Calculated properties

formula; space group; functional; B_0 [GPa]; experiment
Cu2 Li1 O3; #12; DFT (r2SCAN); 121; -
Ca2 In1 Rh3; #194; DFT (r2SCAN); 109; -
Fe5 O6; #4; r²SCAN+U; 165; -
F7 H3 Li2 Mg3 Rb2; #71; r²SCAN+rVV10; 61; -
Ti2WReN4; P-6m2; DFT (r2SCAN); 340; -
B1 Gd1 O5 Si1; #14; DFT (r2SCAN); 143; -
O8 Pb6 Zr1; #139; DFT (r2SCAN); 32; -
I2 Sn1 Sr3; #12; r²SCAN+rVV10; 21; -
alpha-magnesium bismuthide; #164; DFT (r2SCAN); 41; bulk modulus = 37 GPa (trigonal CaAl2Si2-type, 300 K, equation of state fit to powder XRD)
Ge1 Os1 Y1; #62; DFT (r2SCAN); 147; -
orthorhombic YF3; Pnma; DFT (r2SCAN); 123; -
CoSbS; Pbca; DFT (r2SCAN); 122; -
S1 Se2 Y1; #63; r²SCAN+rVV10; 60; -
As2 Cd2 La1 Li2 Sb2 Sc1; #164; DFT (PBEsol); 58; -
β-ZrSi; Cmcm; DFT (r2SCAN); 150; -
Cd1 Ru4 Sn1 Ta2; #141; r²SCAN+rVV10; 250; -